Calculated properties

r2SCAN run on SnSi7 [Amm2, No. 38], ε_biax = +2% in the (001) plane finished: lattice constant a = 4.022 Å, lattice parameter b = 8.055 Å, c lattice constant = 11.00 Å, volumetric mass density = 2.938 g/cm3, average nearest-neighbor distance = 2.399 Å, minimum distance from Sn to its nearest neighbors = 2.523 Å
PBEsol run on Pt2Al3 [P-3m1, No. 164], ε_biax = -2.4% in the (0001) plane finished: lattice constant a = 4.106 Å, c lattice constant = 5.282 Å, volumetric mass density = 10.14 g/cm3, average nearest-neighbor distance = 2.517 Å, minimum distance from Pt to its nearest neighbors = 2.514 Å, maximum first-shell bond length around platinum = 2.961 Å [measured: unstrained Pt2Al3 (hexagonal, P-3m1): a = 4.209 Å; unstrained Pt2Al3 (phase not stated): density 9.862 g/cm³ (phase stable below 1794 K, X-ray)]
PBEsol run on 2H-AlP, [11-20] axis strained uniaxially by +3% finished: lattice constant a = 3.859 Å, c lattice constant = 6.305 Å, volumetric mass density = 2.321 g/cm3, average nearest-neighbor distance = 2.367 Å, minimum distance from P to its nearest neighbors = 2.367 Å, maximum first-shell bond length around phosphorus = 2.388 Å [measured: unstrained AlP (F-43m): density 2.42 g/cm³]
PBEsol run on GaSb [I-4m2, No. 119], [110] axis strained uniaxially by -2.25% finished: lattice constant a = 5.406 Å, c lattice constant = 3.091 Å, volumetric mass density = 7.044 g/cm3, average nearest-neighbor distance = 2.811 Å, minimum distance from Sb to its nearest neighbors = 2.811 Å, maximum first-shell bond length around antimony = 3.091 Å [measured: unstrained GaSb (zincblende, F-43m): density 5.613 g/cm³]
PBEsol run on wurtzite AlN [P63mc], +2.4% biaxial strain in the (0001) plane finished: lattice constant a = 3.189 Å, c lattice constant = 4.905 Å, volumetric mass density = 3.152 g/cm3, average nearest-neighbor distance = 1.910 Å, minimum distance from Al to its nearest neighbors = 1.910 Å, maximum first-shell bond length around aluminum = 1.919 Å [measured: unstrained AlN (wurtzite, P63mc): a = 3.112, c = 4.981 Å, density 3.25 g/cm³ (300 K)]
PBE+U run on V4Cr2Co3O18 [P-1] finished: lattice constant a = 4.810 Å, lattice parameter b = 7.162 Å, c lattice constant = 8.993 Å
r2SCAN run on TlGaSe2 [I4/mcm, No. 140] finished: lattice constant a = 8.131 Å, c lattice constant = 6.456 Å, volumetric mass density = 6.724 g/cm3, average nearest-neighbor distance = 2.637 Å [measured: a = 8.053, c = 6.417 Å, density 6.72 g/cm³ (TlSe type, high-pressure form II, directly measured density)]
LDA run on InGaBi2 [R3m], +1.6% biaxial strain in the (0001) plane finished: lattice constant a = 4.637 Å, c lattice constant = 22.20 Å, volumetric mass density = 7.261 g/cm3, average nearest-neighbor distance = 2.771 Å, minimum distance from In to its nearest neighbors = 2.863 Å, maximum first-shell bond length around indium = 2.882 Å
r2SCAN run on MgZnSn2O6 [R3, No. 146], under 6 GPa finished: lattice constant a = 5.239 Å, c lattice constant = 13.87 Å, volumetric mass density = 6.392 g/cm3, average nearest-neighbor distance = 2.017 Å
PBEsol run on MoPt2Si3 [Pmc2_1, No. 26], [001] axis strained uniaxially by -1% finished: lattice constant a = 3.500 Å, lattice parameter b = 9.149 Å, c lattice constant = 5.408 Å, volumetric mass density = 10.94 g/cm3, average nearest-neighbor distance = 2.430 Å, minimum distance from Mo to its nearest neighbors = 2.517 Å [measured: MoPt2Si3 (Pmc21): a = 3.484, b = 9.151, c = 5.482 Å (293 K, diffraction, on the paper's own axes)]
PBE+U run on Be3Mn5Co4O16 [C2] finished: lattice constant a = 7.900 Å, lattice parameter b = 7.895 Å, c lattice constant = 8.483 Å, angle between the a and c axes of the conventional cell = 90.20 deg
PBE run on BaAu2PbO4 [C2/m] finished: lattice constant a = 12.43 Å, lattice parameter b = 3.806 Å, c lattice constant = 6.951 Å, volumetric mass density = 8.236 g/cm3, average nearest-neighbor distance = 2.105 Å, angle between the a and c axes of the conventional cell = 100.2 deg